Simulation summary

Task: estimate the GGA-PBEsol result for the La-Au-Ga compound LaAuGa (P6₃/mmc).
Answer: elastic Debye temperature 227.9 K

Q: What does GGA-PBE give for AlBN₂ (P4̄m2)?
A: The elastic Debye temperature is 1192 K.

Q: What does GGA-PBEsol give for TiNbMoRh (F-43m)?
A: The elastic Debye temperature is 433.8 K.

Task: estimate the r2SCAN meta-GGA result for the Ir-Cu compound IrCu (P4/mmm).
Answer: elastic Debye temperature 312.4 K

Task: estimate the PW91 result for AlB₂As₃ (I4̄m2).
Answer: elastic Debye temperature 524.2 K

As measured, VB2 (P6/mmm) at ambient pressure has a Debye temperature of 810 K (calorimetric, low temperature, acoustic modes only convention, low-temperature heat capacity).
Q: What does GGA-PBEsol give for AlB2-type vanadium diboride (P6/mmm) (at a pressure of 15 GPa)?
A: The elastic Debye temperature is 1228 K.

Q: What does GGA-PBEsol give for Rb₄Cl₃F (Pm3̄m)?
A: The elastic Debye temperature is 182.1 K.

Task: estimate the GGA-PBEsol result for GaBP2 (P-4m2) (-1% biaxial strain in the (001) plane).
Answer: elastic Debye temperature 615.0 K

Experiment gives CuPt (R-3m) a Debye temperature of 313.6 K (calorimetric, specific heat below 30 K).
Task: estimate the GGA-PBEsol result for the Cu-Pt compound CuPt (P4/mmm).
Answer: elastic Debye temperature 291.9 K

Q: What does GGA-PBEsol give for GaBAs2 (R3m) (-2.25% biaxial strain in the (0001) plane)?
A: The elastic Debye temperature is 424.6 K.

Task: estimate the GGA-PBEsol result for ordered Cd₀.₇₅Mg₀.₂₅S (P4̄m2).
Answer: elastic Debye temperature 236.6 K

Task: estimate the r2SCAN meta-GGA result for the Ba-Al-Ga compound BaAlGa (P6̄m2).
Answer: elastic Debye temperature 270.7 K

Q: What does GGA-PBEsol give for the Ta-W-V-Ru compound TaWVRu (F4̄3m)?
A: The elastic Debye temperature is 373.1 K.

Q: What does GGA-PBEsol give for ilmenite-type magnesium metastannate?
A: The elastic Debye temperature is 553.8 K.

Q: What does GGA-PBEsol give for Pt2CuAg (P4/mmm)?
A: The elastic Debye temperature is 250.8 K.

Q: What does GGA-PBEsol give for the Ni-Ir compound NiIr₃ (P4/mmm)?
A: The elastic Debye temperature is 437.6 K.

Q: What does GGA-PBEsol give for HgZn₂SSe₂ (I4̄m2)?
A: The elastic Debye temperature is 227.3 K.

Q: What does GGA-PBEsol give for RbICl2 (R-3m)?
A: The elastic Debye temperature is 122.0 K.

Measurements on GaN (P63mc) find a Debye temperature of 600 K (298 K).
Q: What does GGA-PBEsol give for wurtzite gallium nitride (P6₃mc)?
A: The elastic Debye temperature is 619.0 K.

Q: What does r2SCAN meta-GGA give for HfMoN (hafnium molybdenum nitride) (P3m1)?
A: The elastic Debye temperature is 457.9 K.

Q: What does GGA-PBEsol give for the Sc-Au compound ScAu (R3̄m)?
A: The elastic Debye temperature is 249.4 K.

Task: estimate the GGA-PBEsol result for AlB2-type yttrium diboride (P6/mmm) (at a pressure of 4 GPa).
Answer: elastic Debye temperature 819.8 K

Task: estimate the r2SCAN meta-GGA result for the Ca-Pd compound CaPd (Pm3̄m) (keeping the CaCd lattice).
Answer: elastic Debye temperature 171.7 K

Q: What does DFT-LDA give for ordered Cs₀.₂₅Na₀.₇₅I (Pm3̄m)?
A: The elastic Debye temperature is 133.8 K.